Calculated properties

crystal  space group  system  functional  remark  ΔHf [eV atom⁻¹]  experimental value
rhombohedral Sn2SiC  R3m, No. 160  -  DFT (r2SCAN)  -  0.6  -
hexagonal MoSeTe  P63mc, No. 186  two-dimensional structure, 1 ML  MACE-MPA-0+D3(BJ) (machine-learned potential)  -  -0.3  -
trigonal ordered InTe0.5Se0.5  P3m1, No. 156  two-dimensional structure, 1 ML  r2SCAN+D3(BJ)  -  -0.5  -
BiSbSe3  R3m  -  rev-vdW-DF2  -  -0.3  -
cubic Si3C5  P-43m, No. 215  -  DFT (PBE)  doubtful: it includes the strain energy of another functional's geometry  0.2  -
tetragonal Mn2PtNi9  P4/mmm, No. 123  -  DFT (PBE)  -  -0.1  -
Y2Si3N4O3  P-421m  -  MACE-MPA-0 (machine-learned potential)  -  -2.2  -
orthorhombic PdCo5NiAgIn4  Pmm2, No. 25  -  SevenNet-0 (machine-learned potential)  -  0.2  -
tetragonal Cs2AgInClF5  I4mm, No. 107  -  DFT (PBEsol)  -  -2.2  -
TiAl  P-6m2  -  DFT (LDA)  doubtful: it includes the strain energy of another functional's geometry  -0.2  TiAl (δ): formation enthalpy = -73.9 kJ/mol
VFeB2  Amm2  -  SevenNet-0 (machine-learned potential)  doubtful: it relaxed to a cell whose proportions differ from the given one's by over 8%  -0.6  -
rhombohedral Cd3Hg2S3Se2  R3m, No. 160  -  PET-MAD-S 1.6 (machine-learned potential)  -  -0.6  -
Si6Sn5Ge  Cm  -  DFT (r2SCAN)  doubtful: it includes the strain energy of another functional's geometry  0.1  -
orthorhombic Al6As4BiSb  C222, No. 21  -  DFT (PBE)  -  -0.3  -
AlIn3As4  P-43m  -  rSCAN  doubtful: it includes the strain energy of another functional's geometry  -0.4  -
zinc-blende ZnS  F-43m, No. 216  -  PBEsol+D3  doubtful: it includes the strain energy of another functional's geometry  -0.9  formation enthalpy = -206 kJ/mol, or -1.07 eV/atom (298 K, thermochemical tables)
monoclinic TaMoSe4  C2/m, No. 12  -  SevenNet-0 (machine-learned potential)  doubtful: it includes the strain energy of another functional's geometry  -0.8  -
tetragonal Ba2Ti2S5O  I4/mmm, No. 139  -  DFT (PBEsol)  -  -1.9  -
monoclinic W2MoS3Se3  Cm, No. 8  -  vdW-DF2  -  -0.7  -
monoclinic IrPtSi2  P21/m, No. 11  -  DFT (LDA)  doubtful: it includes the strain energy of another functional's geometry  -0.8  -
KRbZrF6  P-3m1  -  DFT (r2SCAN)  -  -3.7  -
monoclinic NbWSe4  Cm, No. 8  -  rev-vdW-DF2  doubtful: it includes the strain energy of another functional's geometry  -0.7  -
CsI  Fm-3m  -  DFT (PBEsol)  -  -1.7  CsI (Pm-3m): formation enthalpy = -1.75 eV/atom (298 K)
In4Ga2P3Sb3  C2  -  DFT (PBEsol)  -  -0.1  -
InS  P-6m2  sheet, 1 layer  PBE+D3(BJ)  -  -0.5  -
monoclinic Sn3Ge2SiN8  Pm, No. 6  -  DFT (LDA)  doubtful: it includes the strain energy of another functional's geometry  -0.2  -
monoclinic ordered Sn0.5Ge0.5Se  P21/m, No. 11  two-dimensional structure, 1 ML  DFT (LDA)  -  -0.2  -
tetragonal Pb3SnTe2S2  P4/mmm, No. 123  -  DFT (PBE)  -  -0.4  -
TiNb3C2N2  P3m1  -  PET-OMAD-S (machine-learned potential)  -  -0.8  -
monoclinic ScInAl2O6  Cm, No. 8  -  MACE-MPA-0 (machine-learned potential)  -  -2.8  -
trigonal PbSi2Ge3  P3m1, No. 156  -  DFT (PBEsol)  doubtful: it includes the strain energy of another functional's geometry  0.2  -
tetragonal CdAlGaTe4  I-4, No. 82  -  DFT (PBEsol)  -  -0.4  -